Formula, Space group, Method, Remark, Atomic volume [Å³ per atom], experiment
CsCl-type CsBr, Pm-3m, vdW-DF-cx, -, 38, -
Ti5BaO11, P21/c, r²SCAN0, -, 12, volume 11.77 Å³/atom (diffraction)
H-phase AlTi2N, -, AM05, -, 13, -
Ba9SrTi10O30, P4, B3LYP, -, 14, -
monoclinic As2Te3, -, vdW-DF3-opt2, -, 28, volume 28.25 Å³/atom (diffraction)
β-CdTeO3, -, RPBE, it relaxed far from the starting structure, 17, "volume 14.95 Å³/atom (293 K, diffraction)"
CdGdCsSe3, Cmcm, r²SCAN+rVV10, -, 31, "volume 31.48 Å³/atom (153 K, diffraction)"
Ca2InNbO6, P21/c, DFT-r2SCAN, -, 12, volume 12.52 Å³/atom (diffraction)
Ca4GdO10B3, Cm, revPBE+D3, -, 13, volume 12.49 Å³/atom (diffraction)
Heusler MnRu2Si, Fm-3m, revTPSS, -, 13, -
Hf3Si2, P4/mbm, SCAN, -, 18, -
Ga3Pr3Ge2O10S3, P-62c, BEEF-vdW, -, 16, -
Tl3PS4, Pnma, r²SCAN-L, -, 28, volume 26.53 Å³/atom (diffraction)
cubic WNa2O4, -, rev-vdW-DF2, -, 14, "volume 13.59 Å³/atom (298 K, diffraction)"
LuSi, Cmcm, vdW-DF3-opt2, -, 20, -
RTA (RbTiO5As), -, r²SCAN+D4, -, 15, "volume 14.78 Å³/atom (10 K, diffraction)"
Rh2Si, Pnma, BEEF-vdW, -, 14, -
KFeO2, Pbca, r²SCAN+U, -, 16, volume 15.55 Å³/atom (diffraction)
TbRbSe2, R-3m, r²SCAN+D3, -, 30, "volume 30.37 Å³/atom (153 K, diffraction)"
CdP4, P21/c, DFT-HSE06, -, 21, volume 20.67 Å³/atom (diffraction)
Cu3KS2, C2/m, RPBE, -, 19, volume 18.23 Å³/atom (diffraction)
vacancy-ordered double perovskite Cs2TeBr6, -, r²SCAN-L, -, 37, volume 35.71 Å³/atom (diffraction)
Heusler SnNiCu2, -, optB86b-vdW, -, 14, volume 13.26 Å³/atom (diffraction)
Pd2Ga, Pnma, DFT-PBE, -, 15, "volume 14.43 Å³/atom (295 K, diffraction)"
Gd5Si3, P63/mcm, optB88-vdW, -, 25, volume 25.19 Å³/atom (diffraction)
Ru4CeP12, Im-3, vdW-DF-cx, -, 15, -
KGaSnSe4, I222, PBE0, -, 33, -
marcasite-type FeSe2, Pnnm, B3LYP, -, 18, "volume 16.51 Å³/atom (148 K, diffraction)"
KV4O10, Cmcm, r²SCAN+D4, -, 13, volume 13.26 Å³/atom (diffraction)
Sn2P2Se6, P21/c, OFR2, -, 25, volume 25.23 Å³/atom (diffraction)
olivine-type Al2BeO4, -, PBE0, -, 8, "volume 8.12 Å³/atom (298 K, diffraction)"
hcp Gd, -, revPBE, -, 35, "volume 33.05 Å³/atom (106 K, diffraction)"